Simulation summary

OFR2 predicts that rhombohedral ScCsO2 [R-3m] has a volume of 15.9 Å³/atom.

r²SCAN-L predicts that hexagonal AuSn [P6/mmm] (1/1 SL) has a volume of 23.5 Å³/atom. Measurements on AuSn (P63/mmc) find a volume of 22.35 Å³/atom (diffraction).

MACE-MPA-0 (machine-learned potential) gives alpha-Ta2C [P-3m1] a volume of 13.8 Å³/atom. Measurements on it find a volume of 13.77 Å³/atom (293 K, diffraction).

PBEsol predicts that monoclinic NiPt2Zr3 [P21/m] has a volume of 17.9 Å³/atom.

r2SCAN predicts that Cu2Ni2InSb [P-4m2] (2 + 2 superlattice) has a volume of 14.5 Å³/atom.

MACE-MPA-0 (machine-learned potential) gives trigonal AgCuY2O4 [P-3m1] (2/2 SL) a volume of 16.6 Å³/atom.

HISS+SOC gives tetragonal Ru3WTi4 [P4/mmm] a volume of 14.6 Å³/atom.

SevenNet-0 (machine-learned potential) predicts that cubic IrMnHf2 [Fm-3m] has a volume of 16.7 Å³/atom.

PBEsol gives cubic BAs a volume of 13.6 Å³/atom. When it is measured, the volume is 13.63 Å³/atom (diffraction).

MACE-MPA-0 (machine-learned potential) predicts that NbTaCo3Ir [R3m] has a volume of 13.6 Å³/atom.

HSE06+D3(BJ) predicts that PdTeSe [P3m1] (1 + 1 superlattice) has a volume of 20.6 Å³/atom.

LAK gives tetragonal Pt4La [I4/mmm] a volume of 20.4 Å³/atom.

MACE-MPA-0 (machine-learned potential) gives LaNbO4 [Cmc21] a volume of 14.2 Å³/atom. Measurements on LaNbO4 (C2/c) find a volume of 13.95 Å³/atom (diffraction).

HSE06 predicts that tetragonal ordered Sr0.5Ca0.5F2 [P4/mmm] (3/3 SL) has a volume of 15.0 Å³/atom.

PET-OMat-S (machine-learned potential) predicts that monoclinic PbInTi4 [C2/m] (2/2 SL) has a volume of 19.0 Å³/atom.

PBEsol predicts that tetragonal Ru3WTi2Ta2 [P4/mmm] (4/4 SL) has a volume of 15.2 Å³/atom.

MACE-MPA-0 (machine-learned potential) predicts that tetragonal Ni3Ti2 [I4/mmm] has a volume of 13.1 Å³/atom.

PBEsol predicts that Fe2Ni5Pd5 [Pmmm] (1 + 1 superlattice) has a volume of 12.4 Å³/atom.

SOGGA gives tetragonal In3AgSb2Se2 [P-4m2] a volume of 30.5 Å³/atom.

r2SCAN predicts that hexagonal PtPdTe2 [P-6m2] (4/4 SL) has a volume of 21.8 Å³/atom.

PBEsol gives tetragonal Mg2AuAgY4 [P4/nmm] (2/2 SL) a volume of 24.2 Å³/atom.

WC predicts that AgCuAuI2Br2 [P-4] (2 + 2 superlattice) has a volume of 29.0 Å³/atom.

PBEsol gives 2H-GaCuO2 [P63/mmc] a volume of 10.9 Å³/atom. In the lab, GaCuO2 (R-3m) shows a volume of 11.32 Å³/atom (diffraction).

r2SCAN predicts that trigonal AlHfTi6 [P-3m1] (2/2 SL) has a volume of 17.6 Å³/atom.